Calculated properties

Task: estimate the r2SCAN meta-GGA result for a neutral vacancy on the P sublattice in wurtzite gallium(III) phosphide in P63mc (P-rich).
Answer: ΔEf without atomic relaxation 4.18 eV

Task: estimate the r²SCAN with HSE06 band edges result for a vacancy on the O sublattice in thortveitite-type zinc diphosphate (lattice site 8j, frac. coords. 0.22 0.15 0.22, grown under conditions where the defect forms most readily) (remark: further charges may be stable).
Answer: formation energy in the +2 charge state with the Fermi level at the valence band maximum -4.62 eV, formation energy in the +1 charge state with the Fermi level at the valence band maximum -0.95 eV and formation energy in the 0 charge state with the Fermi level at the valence band maximum 1.31 eV

Q: What does HSE06 hybrid DFT give for a Fe interstitial defect in 4H-silicon carbide?
A: The (2-/1-) level relative to the valence band maximum is 2.90 eV and the (2-/1-) level's depth below the conduction band minimum is 0.25 eV.

Task: estimate the CCSD(T) embedded in RPA+ result for interstitial F diffusion in zinc blende cadmium telluride (1- charge state) (remark: this method missed its lab check).
Answer: activation energy for 3D migration 1.00 eV

Q: What does HSE06 hybrid DFT give for a N interstitial defect in m-hafnium dioxide (remark: N_i(-3) can rearrange into a lower defect; the host may rearrange around N_i(-3); N_i can rearrange into a lower defect)?
A: The (3-/1-) level relative to the valence band maximum is 3.76 eV and the (3-/1-) level's depth below the conduction band minimum is 1.93 eV.

Task: estimate the r2SCAN meta-GGA result for the (0001) surface of BaGaGe in P63/mmc (ending in half a plane of Ba over Ge).
Answer: WF 2.0 eV

Task: estimate the r²SCAN+rVV10 result for ordered MoSe0.5S1.5 in P-6m2.
Answer: heat of formation -0.9 eV atom⁻¹

Q: What does r2SCAN meta-GGA give for a (100) slab of CoGeTe in Pbca (outermost layer Ge, subsurface Te)?
A: The outward relaxation of surface Ge atoms relative to the slab center is -0.13 angstrom.

Q: What does HSE06 hybrid DFT give for Cl on O's site next to Zr on Ga's site in beta-Ga2O3 in C2/m?
A: The total spin moment for q = +2 is 0 μB.

Task: estimate the r²SCAN with HSE06 band edges result for a vacancy on the O sublattice in Ca2O3Zn in Cmc21 (4a site, fractional coordinates 0, 0.37, 0.05, growth limit where the defect forms most readily) (remark: further charges may be stable).
Answer: ΔHf (EF = E_VBM + Eg/2) 0.68 eV

Q: What does r2SCAN meta-GGA give for a (0001) slab of C40 chromium disilicide in P6222 (outermost layer CrSi2, subsurface CrSi2)?
A: The outward relaxation of surface Cr atoms relative to the slab center is -0.17 angstrom and the outward relaxation of surface Si atoms relative to the slab center is 0.05 angstrom.

Q: What does r²SCAN+rVV10 with HSE06 band edges give for a Se-on-Cd antisite defect in ordered CdTe0.75Se0.25 in Pmm2 (1a (0, 0, 0)) (remark: further charges may be stable)?
A: The (0/1+) level relative to the valence band maximum is 0.26 eV, the donor ionization energy (0/1+) is 1.14 eV, the (2-/0) level relative to the valence band maximum is 1.24 eV and the (2-/0) level's depth below the conduction band minimum is 0.15 eV.

Task: estimate the HSE06 hybrid DFT result for the (310) surface of Y2MnO4(AsO4) in I-4m2 (ending in O over O, O, YMn and O, from the bulk band edges).
Answer: E_vac − E_CBM 4.8 eV

In experiments on SrSnO3 (Pnma), the ionisation energy is 7.923 eV (film, 11 nm, in situ UPS).
Task: estimate the r2SCAN meta-GGA result for a (100) slab of cubic strontium stannate (outermost layer SnO2, subsurface SrO, from the bulk band edges).
Answer: ionization energy 5.5 eV

Q: What does HSE06 hybrid DFT give for a (221) slab of cubic perovskite lanthanum gallate (outermost layer a half layer of GaO2, subsurface LaO, from the bulk band edges)?
A: The ionization energy is 6.3 eV.

Q: What does r²SCAN+rVV10 give for the (011) surface of Rb2PdSe2 in Immm (ending in Rb over Se)?
A: The outward relaxation of surface Rb atoms relative to the slab center is -0.10 angstrom.

Task: estimate the r2SCAN meta-GGA result for a dilute Sb solute in Zr6Co16Si7 in Fm-3m (remark: it replaces Si; with a chemical potential of -1.77 eV for the replaced atom).
Answer: heat of solution ΔH_sol from the pure element -0.13 eV

Q: What does r²SCAN with HSE06 band edges give for a Cl dopant on an O site in yttrium oxytungstate in P212121 (4a (0.18, 0.64, 0.82))?
A: The (0/1+) level relative to the valence band maximum is 3.94 eV and the donor ionization energy (0/1+) is 1.05 eV.

Q: What does r²SCAN+rVV10 give for the (101) surface of Ag2InGaTe4 in I-4 (ending in Te over Ga, Te and In, from the bulk band edges)?
A: The E_vac − E_CBM is 4.5 eV.

Task: estimate the HSE06 hybrid DFT result for a (10-1) slab of FeO8P2Sn in P21/m (outermost layer 2 O, subsurface SnO, from the bulk band edges).
Answer: ionization energy 6.5 eV

Q: What does r²SCAN+rVV10 give for a (101) slab of LaPdSb2 in P4/nmm (outermost layer Sb, subsurface PdSb)?
A: The WF is 4.5 eV.

Q: What does r2SCAN meta-GGA give for a (110) slab of GaMg8 in I4/mmm (outermost layer 3 Mg, subsurface Mg2Ga)?
A: The WF is 3.8 eV.

Task: estimate the r2SCAN meta-GGA result for the (121) surface of LaAlO3 in Imma (ending in 2 O over O, from the bulk band edges).
Answer: ionization energy 6.7 eV

Task: estimate the r²SCAN with HSE06 band edges result for a vacancy on the Ni sublattice in half-Heusler BiNiSc (growth conditions most conducive to defect formation).
Answer: ΔHf (EF = E_VBM + Eg/2) 0.37 eV